Calculated properties

SevenNet-0 (machine-learned potential) run on rocksalt TiN (Fm-3m, cubic) finished: volume = 10 Å³/atom; vs experiment: volume 9.51 Å³/atom (diffraction)
GLLB-SC run on Al3P2Sb (I-4m2, tetragonal), +1.6% biaxial strain parallel to (001), zero out-of-plane strain finished: mean electron mass = 0.37 m_e
DFT (r2SCAN) run on AgSc3N (Pm-3m, cubic) finished: density of states within about 0.2 eV of the Fermi level = 1.348 states/eV per atom, shear modulus (Hill average) = 25.02 GPa, Young's modulus (Hill average) = 69.87 GPa, elastic constant C11 = 121.3 GPa, elastic constant C12 = 108.2 GPa, elastic constant C44 = 55.78 GPa
GW (G₀W₀@LDA) run on c-Si finished: calculated band gap = 1.1 eV; vs experiment: band gap 1.11 eV (cubic)
GW (G₀W₀@PBE) run on half-Heusler NiScSb, at p = 5 GPa finished: calculated band gap = 0.7 eV; vs experiment: NiScSb (F-43m) at ambient pressure: band gap 0.38 eV (Arrhenius fit of resistivity)
DFT (r2SCAN) run on θ-TaN, +1.5% [0001] uniaxial strain finished: density of states within about 0.2 eV of the Fermi level = 0.027 states/eV per atom, energy relative to the unstrained cell = 5.976 meV/atom, uniaxial stress, positive in tension = 11.77 GPa
DFT (r2SCAN) run on TaWMo2 (Fm-3m) (remark: without LO-TO splitting) finished: top optical phonon = 237 cm-1
DFT (LDA) run on rock-salt BaTe (Fm-3m), +2% biaxial strain in the (110) plane, other dimensions held (remark: doubtful) finished: mean electron mass = 0.35 m_e